{"compound": "rhombohedral ScInO3", "space_group": "R32", "system": "biaxially strained by +3% in the (0001) plane, cell otherwise fixed", "method": "optB86b-vdW", "calculated bandgap [eV]": 2.54}
{"compound": "Ca2CuO2Cl2", "space_group": "I4/mmm", "method": "GGA-PBEsol", "density of states N(E) averaged over approximately E_F ± 0.2 eV [states/eV per atom]": 0.124}
{"compound": "Cs2YAgCl6", "space_group": "Fm-3m", "system": "+2% biaxial strain in the (001) plane", "method": "HSE06@PBE", "calculated minimum direct band gap [eV]": 5.845}
{"compound": "tetragonal Mg2SiO4", "space_group": "I4/mmm", "system": "at p = 2.5 GPa", "method": "HSE06@PBE", "calculated bandgap [eV]": 5.36, "lab value": "Mg2SiO4 (forsterite, Pnma) at ambient pressure: band gap 8.7 eV (300 K, normal-incidence specular reflectance)"}
{"compound": "tetragonal Pb2ZrTiO6", "space_group": "P4/mcc", "method": "GGA-PBEsol", "harmonic mean of the directional hole effective masses [mₑ]": 0.465, "energy per atom referenced to the I4/m atomic arrangement [meV atom⁻¹]": 13.58}
{"compound": "trigonal PbMg2Se3", "space_group": "P-3m1", "method": "RPBE", "remark": "without LO-TO splitting", "ω_max(Γ) [cm-1]": 295}
{"compound": "fluorite-type LuH2", "space_group": "Fm-3m", "method": "CHGNet 0.3.0 (machine-learned potential)", "average volume per atom [Å³/atom]": 10.6, "lab value": "volume 10.62 Å³/atom (diffraction)"}
{"compound": "inverse Heusler Mn2CoGe", "space_group": "F-43m", "system": "+1% strain applied along the [001] axis", "method": "GGA-PBEsol", "remark": "doubtful", "density of states N(E) averaged over approximately E_F ± 0.2 eV [states/eV per atom]": 0.833, "mean Fermi speed [10⁵ m/s]": 1.232, "spin polarization near E_F [%]": 96.77, "maximum spin magnetic moment on a single atom [Bohr magnetons]": 2.652, "total energy per atom referenced to zero strain [meV atom⁻¹]": 0.363, "uniaxial tensile stress (negative in compression) [GPa]": 1.160}
{"compound": "orthorhombic ZrTiO4", "space_group": "Cmmm", "system": "under biaxial strain of +1% in the (001) plane", "method": "rigid-ion Morse (force field)", "average volume per atom [Å³/atom]": 11.8}
{"compound": "SnSi5C6", "space_group": "P3m1", "system": "+2.4% uniaxial strain along [0001]", "method": "GGA-PBE", "cell length a [Å]": 3.171, "unit-cell edge length c [Å]": 16.05, "ρ_calc [g/cm3]": 3.937, "nearest-neighbor distance averaged over all atoms [Å]": 1.934, "minimum distance from C to its nearest neighbors [Å]": 1.876, "first-shell C bond distance (max.) [Å]": 2.074}
{"compound": "tetragonal Mg2SnSiAs4", "space_group": "I-4", "system": "under biaxial strain of -1% in the (110) plane", "method": "PET-OMAD-S (machine-learned potential)", "total energy per atom referenced to zero strain [meV atom⁻¹]": 1.370, "⟨σ_∥⟩ (tension positive) [GPa]": -0.878}
{"compound": "orthorhombic K2CoSe2", "space_group": "Ibam", "system": "magnetic moments reversed on every other (010) plane", "method": "GGA-PBEsol", "calculated bandgap [eV]": 0.00}
{"compound": "V2MoReSeS7", "system": "isolated sheet", "method": "GGA-PBE", "maximum spin magnetic moment on a single atom [Bohr magnetons]": 0.787}
{"compound": "bcc Fe", "space_group": "Im-3m", "method": "GGA-PBE", "average volume per atom [Å³/atom]": 11.4, "lab value": "volume 11.70 Å³/atom (8 K, diffraction)"}
{"compound": "B2 MgSc", "space_group": "Pm-3m", "method": "r2SCAN+rVV10", "density of states N(E) averaged over approximately E_F ± 0.2 eV [states/eV per atom]": 1.055, "mean Fermi speed [10⁵ m/s]": 3.639}
{"compound": "monoclinic Ga2AlBAs4", "space_group": "Pm", "system": "+1.5% strain applied along the [100] axis", "method": "revPBE+D3(BJ)", "electron effective mass m* [mₑ]": 0.19}
{"compound": "DyTlSeTe", "space_group": "R3m", "method": "optB86b-vdW+U", "magnetic moment [μB/atom]": 1.17}
{"compound": "monoclinic Ge3Si3N8", "space_group": "Pm", "system": "biaxially strained by -3% in the (001) plane, cell otherwise fixed", "method": "GGA-PBEsol", "calculated minimum direct band gap [eV]": 3.800}
{"compound": "Pt6TiSi2", "space_group": "P-6", "system": "at 9 GPa", "method": "MACE-MPA-0 (machine-learned potential)", "average volume per atom [Å³/atom]": 14.6}
{"compound": "NZP-type CaTi4P6O24", "system": "+1.5% strain applied along the [0001] axis", "method": "PW91", "remark": "doubtful", "harmonic mean of the directional hole effective masses [mₑ]": 5.657}
{"compound": "Ba2BiNbO6", "space_group": "I4/m", "method": "SevenNet-l3i5 (machine-learned potential)", "average volume per atom [Å³/atom]": 16.3}
{"compound": "PbGeAs2", "space_group": "R3m", "system": "on the lattice of PbSiAs2", "method": "rev-vdW-DF2", "density of states N(E) averaged over approximately E_F ± 0.2 eV [states/eV per atom]": 0.259, "mean Fermi speed [10⁵ m/s]": 4.730}
{"compound": "rhombohedral MgZnGe2O6", "space_group": "R3", "system": "+1.2% strain applied along the [11-20] axis", "method": "GGA-PBEsol", "calculated minimum direct band gap [eV]": 2.985}
{"compound": "tetragonal GaAlSb2", "space_group": "P-4m2", "system": "[110] axis strained by +3%, remaining dimensions unchanged", "method": "LDA", "total energy per atom referenced to zero strain [meV atom⁻¹]": 6.815, "uniaxial tensile stress (negative in compression) [GPa]": 2.549}
{"compound": "rhombohedral InAlO3", "space_group": "R3m", "method": "WC", "electron effective mass m* [mₑ]": 0.26}
{"compound": "SnPt2S6", "space_group": "P-31m", "system": "-1% biaxial strain in the (0001) plane", "method": "PBE+D3(BJ)", "remark": "doubtful", "static dielectric constant": 14.0}
{"compound": "tetragonal HfZrSi2Se8", "space_group": "I-4m2", "method": "GGA-PBE", "remark": "doubtful", "electron effective mass m* [mₑ]": 0.19}
{"compound": "tetragonal RuCuAl4", "space_group": "P4/mmm", "method": "GGA-PBEsol", "average volume per atom [Å³/atom]": 16.4}
{"compound": "monoclinic PbGe3SSe3", "space_group": "Pm", "method": "rev-vdW-DF2", "E_f [eV per atom]": -0.34}
{"compound": "hexagonal WReTe4", "space_group": "P-6m2", "method": "rSCAN", "remark": "doubtful: it includes the strain energy of another functional's geometry", "E_f [eV per atom]": 0.04}
{"compound": "tetragonal Hg2TeS", "space_group": "P4/mmm", "method": "rSCAN", "density of states N(E) averaged over approximately E_F ± 0.2 eV [states/eV per atom]": 0.412, "mean Fermi speed [10⁵ m/s]": 6.412}
{"compound": "rhombohedral AsI3", "space_group": "R-3", "method": "rev-vdW-DF2", "calculated minimum direct band gap [eV]": 1.956}